Computed values

DFT-r2SCAN run on (11-2)-oriented monoclinic LaAgTi2O6 surface (No. 7) finished: surface energy γ = 1.1 J m⁻²
DFT-r2SCAN run on monoclinic ScHf2Ta3C6 (No. 12) finished: bandwidth of hyperbolic dispersion = 0.00 eV, chroma C* = 8, lightness index L* = 64, CIE a* = -4, CIE 1976 colour parameter b* = -7, minimum plasma energy over polarizations = 5.63 eV
Boltzmann equation in the hybrid HSE06 run on cubic MgSc2O4 (No. 227), temperature: 300 finished: HSE06-BTE ⟨κl⟩ at 300 K = 23.15 W/m·K, min. principal κL (300 K, BTE, HSE06) = 23.15 W/m·K, ratio of maximum to minimum directional lattice thermal conductivity at 300 K from the Boltzmann transport equation with HSE06 = 1.00, mean relative phonon linewidth at 300 K (BTE, HSE06) = 1.10 %, relative coherence contribution to the lattice thermal conductivity at 300 K (BTE, HSE06) = 2.95 %
Boltzmann equation in r²SCAN run on rhombohedral LuYN2 (No. 166), temperature: 300 finished: isotropic average of the lattice thermal conductivity at 300 K at the r2SCAN level = 15.5 W/m·K, worst-direction phonon thermal conductivity kph at 300 K (Boltzmann transport, r2SCAN) = 13.38 W/m·K, lattice thermal conductivity anisotropy ratio κ_max/κ_min at 300 K (BTE, r2SCAN) = 1.24, average frequency-normalised phonon linewidth at 300 K (Boltzmann transport, r2SCAN) = 1.51 %, ratio of coherence conductivity κc to total lattice thermal conductivity κL at 300 K (BTE with the r2SCAN functional) = 1.40 %
DFT-r2SCAN run on trigonal ordered Mg0.2Zn0.8Se (No. 156) finished: volumetric mass density = 4.82 g cm⁻³, energy above the lowest-energy combination of other phases = 14 meV per atom, cohesive energy = 2.99 eV/atom
DFT-PBEsol run on hexagonal CsNb6S8 (No. 174) finished: shear elastic modulus = 67 GPa, elastic modulus = 167 GPa
r²SCAN, from the Fermi surface run on hexagonal ScHf3 (No. 194) finished: ⟨ωp⟩ = 3.16 eV
r²SCAN+U run on SrWO4 (Ia-3d) finished: B0 = 46 GPa [expt.: SrWO4 (scheelite, I41/a): bulk modulus 63 GPa (powder, ADXRD in diamond-anvil cell)]